{"formula": "In3NAs2", "sg": "I-4m2", "xc": "PBEsol", "volume per atom [A^3/atom]": 23.3}
{"formula": "cubic SbRb₃", "xc": "MACE-MPA-0 (machine-learned potential)", "formation energy per atom [eV per atom]": -0.34}
{"formula": "MgGeN₂", "sg": "P3m1", "case": "external pressure of 12 GPa", "xc": "PBEsol", "remark": "doubtful", "direction-averaged optical dielectric constant": 5.785}
{"formula": "intermetallic VW", "sg": "Cmmm", "xc": "PW91", "remark": "doubtful: it includes the strain energy of another functional's geometry", "formation energy per atom [eV per atom]": -0.07}
{"formula": "In₂AlAs₂Sb", "sg": "P3m1", "case": "external pressure of 2 GPa", "xc": "B3LYP", "remark": "doubtful: the run may have ended in a false, metastable or unconverged electronic or spin state", "computed electronic band gap [eV]": 0.27}
{"formula": "MnNiP (manganese nickel phosphide)", "sg": "Pnma", "xc": "r2SCAN", "mean density of states in a window of roughly ±0.4 eV centred on EF [states/eV per atom]": 0.636, "spin polarisation near the Fermi level [%]": -9.65, "max. atomic spin moment ms [Bohr magnetons]": 3.132}
{"formula": "SrCaTi₂O₆ (strontium calcium titanium oxide)", "sg": "P4/mmm", "case": "using the BaCaTi₂O₆ cell parameters", "xc": "PBE", "electron band mass [m_e]": 0.59}
{"formula": "ScB2P3", "sg": "Cmcm", "case": "on the lattice of AlB2P3", "xc": "rev-vdW-DF2", "computed electronic band gap [eV]": 0.16}
{"formula": "Mg₃CdZn₂O₆ (magnesium cadmium zinc oxide)", "sg": "P3m1", "xc": "MACE-MPA-0+D3(BJ) (machine-learned potential)", "volume per atom [A^3/atom]": 12.6}
{"formula": "CoNiSi₄ (cobalt nickel silicide)", "sg": "R-3m", "xc": "r2SCAN", "mean density of states in a window of roughly ±0.4 eV centred on EF [states/eV per atom]": 0.187}
{"formula": "ordered MgBr₀.₅Cl₁.₅", "sg": "Pm", "xc": "PBE+D3(BJ)", "volume per atom [A^3/atom]": 23.2}
{"formula": "Zn₄NSbBr₂", "sg": "I-4m2", "xc": "PET-OMAD-S (machine-learned potential)", "volume per atom [A^3/atom]": 19.0}
{"formula": "rutile GeO₂", "case": "[100] axis strained uniaxially by -1%", "xc": "PBEsol", "c-axis lattice parameter [Å]": 2.891, "mass density [g/cm³]": 6.166, "avg. NN distance rNN [Å]": 1.886, "minimum first-shell distance around O [Å]": 1.886, "longest O bond length in the first coordination shell [Å]": 1.911, "mean transverse normal strain [%]": 0.330, "expt.": "unstrained GeO2 (tetragonal, P42/mnm): a = 4.4, c = 2.9 Å, density = 6.239 g/cm³ (298 K)"}
{"formula": "AgLi₇O₄ (silver lithium oxide)", "sg": "R-3m", "xc": "PBE+D3(BJ)", "electron band mass [m_e]": 0.83}
{"formula": "BaFe₂TiO₆ (barium iron titanium oxide)", "sg": "P4/mmm", "xc": "PBEsol", "remark": "doubtful", "mass density [g/cm³]": 6.202, "avg. NN distance rNN [Å]": 1.996, "unit-cell parameter a [Å]": 3.774, "c-axis lattice parameter [Å]": 7.384, "average Ti-site bond length (12 nearest neighbors) [Å]": 2.510}
{"formula": "spinel MgCr₂S₄", "case": "using the CdCr₂S₄ cell parameters", "xc": "r2SCAN", "max. atomic spin moment ms [Bohr magnetons]": 3.090}
{"formula": "AlNbO4", "sg": "P-4m2", "xc": "HSE06@PBE", "computed minimum direct energy gap [eV]": 4.240}
{"formula": "Fe₃CoB₄ (iron cobalt boride)", "sg": "Imm2", "xc": "PBEsol", "formation energy per atom [eV per atom]": -0.45}
{"formula": "LuMnGe2", "sg": "Cmmm", "xc": "PBE", "formation energy per atom [eV per atom]": -0.50}
{"formula": "MoP (molybdenum phosphide)", "sg": "Fm-3m", "xc": "PBE", "formation energy per atom [eV per atom]": -0.01}
{"formula": "ordered Sn₀.₃₇₅Ge₀.₆₂₅", "sg": "P3m1", "xc": "PBEsol", "volume per atom [A^3/atom]": 27.1}
{"formula": "SrSnTi₂Se₆ (strontium tin titanium selenide)", "sg": "P4/mmm", "xc": "PBE", "remark": "doubtful", "mean density of states in a window of roughly ±0.2 eV centred on EF [states/eV per atom]": 0.382}
{"formula": "TiNbGeSi₃", "sg": "C2", "case": "[100] axis strained uniaxially by -1%", "xc": "PBEsol", "computed electronic band gap [eV]": 0.00}
{"formula": "low quartz (SiO₂)", "case": "(0001) in-plane biaxial strain of +1.6%", "xc": "PBEsol", "volume per atom [A^3/atom]": 12.4, "expt.": "unstrained SiO2 (P3221): volume = 12.55 Å³/atom (diffraction)"}
{"formula": "PdNiGe₂ (palladium nickel germanide)", "sg": "P2₁/m", "case": "(001) in-plane biaxial strain of +1.5%", "xc": "LDA", "volume per atom [A^3/atom]": 14.3}
{"formula": "HfSiO₄", "sg": "F-43m", "case": "(001) in-plane biaxial strain of -1%", "xc": "PBE", "remark": "without LO-TO splitting", "highest phonon wavenumber at q = 0 (without LO–TO splitting) [cm⁻¹]": 1063, "expt.": "unstrained HfSiO4 (I41/amd): highest zone-centre phonon = 1018 cm⁻¹ (Raman spectroscopy)"}
{"formula": "CoSnF₆ (cobalt tin fluoride)", "sg": "Fm-3m", "xc": "HSE06", "max. atomic spin moment ms [Bohr magnetons]": 2.789}
{"formula": "half-Heusler YPtBi", "case": "+1.6% uniaxial deformation along [001], cell otherwise fixed", "xc": "LDA", "lowest optical phonon frequency at Γ (imaginary shown as negative) [cm⁻¹]": 119.3}
{"formula": "LiAsSe₂", "sg": "C2/m", "case": "C2/m symmetry prior to optimization", "xc": "PBEsol", "G_Hill [GPa]": 19.21, "VRH Young's modulus [GPa]": 47.72, "Poisson's ratio from the Hill-averaged bulk and shear moduli": 0.242, "longitudinal sound speed in the polycrystalline material [km/s]": 3.411, "speed of sound (shear waves, polycrystal) [km/s]": 1.991, "Debye temperature ΘD from the average sound velocity [K]": 240.1}
{"formula": "CuInW2O8", "sg": "P2", "xc": "PBE+U", "remark": "doubtful", "hole effective mass (harmonic mean over directions) [m_e]": 3.479}
{"formula": "Mo4Se3S5", "sg": "Cm", "case": "-3.6% biaxial strain in the (100) plane", "xc": "PET-OMat-S+D3(BJ) (machine-learned potential)", "volume per atom [A^3/atom]": 17.3}
{"formula": "rhombohedral LaOF", "xc": "PBE", "computed minimum direct energy gap [eV]": 4.259}